First-principles data

## Pt1 Si1 (P4/nmm, No. 129)
DFT-PBEsol results
volume: 14.3 A^3/atom
observed: Pt1 Si1 (Pnma): volume 14.79 Å³/atom (diffraction)

## Cr4ZnSiC2 (P-6m2)
PET-OMAD-S (machine-learned potential) results
volume: 10.5 A^3/atom